Calculated properties

calcium tetrafluoroborate (Ca(BF₄)₂) (space group C2/m, monoclinic)
functional: r2SCAN+rVV10
volume: 10.8 Å³/atom
experiment: Ca(BF4)2 (Pbca): volume 12.56 Å³/atom (diffraction)

FeIrSb6 (space group C2/m)
functional: r2SCAN+rVV10
volume: 24.5 Å³/atom

Mg4RhPt2Au (space group R-3m)
functional: r2SCAN
volume: 15.7 Å³/atom

Tl₃SmSb₂Se₆ (space group C2/m, monoclinic)
functional: r2SCAN+rVV10
volume: 28.7 Å³/atom

V₅CrRu₄ (space group P4/mmm, tetragonal)
functional: r2SCAN
volume: 13.2 Å³/atom

Rb₂Np₃HfO₁₂ (space group R-3m, rhombohedral)
functional: r2SCAN
volume: 18.0 Å³/atom

BiIn₂SbO₈ (space group Cmmm, orthorhombic)
functional: r2SCAN
volume: 12.8 Å³/atom

NaTlUCl₆ (space group P-31c, trigonal)
functional: r2SCAN+U
volume: 32.9 Å³/atom

Mn₂FeGeN (space group P4/mmm, tetragonal)
functional: r2SCAN
volume: 12.2 Å³/atom

Ba2Au6GaGe (space group Immm)
functional: r2SCAN
volume: 25.1 Å³/atom

Rb₄KTl₃I₈ (space group R-3m, rhombohedral)
functional: r2SCAN+rVV10
volume: 45.5 Å³/atom

Y₆SbP₃Se₂ (space group C2/m, monoclinic)
functional: r2SCAN
volume: 24.4 Å³/atom

Sr₃Pt₈In (space group R3m, rhombohedral)
functional: r2SCAN
volume: 19.4 Å³/atom

Ra₂MnMoO₆ (space group Fm-3m, cubic)
functional: r2SCAN+U
volume: 14.4 Å³/atom

Nb2Rh9Ga (space group P4/mmm)
functional: r2SCAN
volume: 14.2 Å³/atom

BaRhIn₄ (space group Pmma, orthorhombic)
functional: r2SCAN
volume: 25.6 Å³/atom

K₂Pt₃US₆ (space group Fmmm, orthorhombic)
functional: r2SCAN
volume: 24.4 Å³/atom

BaCu₆Ge₂ (space group P4/mmm, tetragonal)
functional: r2SCAN
volume: 17.1 Å³/atom

Bi₂Sn₂Te₂S₃ (space group P-3m1, trigonal)
functional: r2SCAN+rVV10
volume: 28.4 Å³/atom

Sr₂CuTaS₅ (space group Cmc2₁, orthorhombic)
functional: r2SCAN
volume: 21.7 Å³/atom

Ag₂TeCl₆ (space group R-3, rhombohedral)
functional: r2SCAN+rVV10
volume: 24.9 Å³/atom

C24H28O11S2 (space group C2)
functional: r2SCAN+rVV10
volume: 9.6 Å³/atom

Fe₆CoIr (space group P4/mmm, tetragonal)
functional: r2SCAN
volume: 12.1 Å³/atom

LaCuZn (space group P-6m2)
functional: r2SCAN
volume: 21.6 Å³/atom

Ca₃Pu₂TaN₆ (space group C2/m, monoclinic)
functional: r2SCAN
volume: 14.1 Å³/atom

AlNb₄Te₄Se₄ (space group F-43m, cubic)
functional: r2SCAN+rVV10
volume: 25.4 Å³/atom

VMoO5 (space group Cm)
functional: r2SCAN+U+rVV10
volume: 12.9 Å³/atom
experiment: VMoO5 (P4/n): volume 13.30 Å³/atom (diffraction)

Ni₄Ir₃Zn (space group C2/m, monoclinic)
functional: r2SCAN
volume: 12.4 Å³/atom

SrLaSn₆ (space group P4/mmm, tetragonal)
functional: r2SCAN
volume: 28.0 Å³/atom

TlBa₃RhO₆ (space group R-3c, rhombohedral)
functional: r2SCAN
volume: 16.2 Å³/atom

CdSnTeO₆ (space group P321, trigonal)
functional: r2SCAN
volume: 12.6 Å³/atom

Y₅Ni₂Bi (space group I4/mcm, tetragonal)
functional: r2SCAN
volume: 25.0 Å³/atom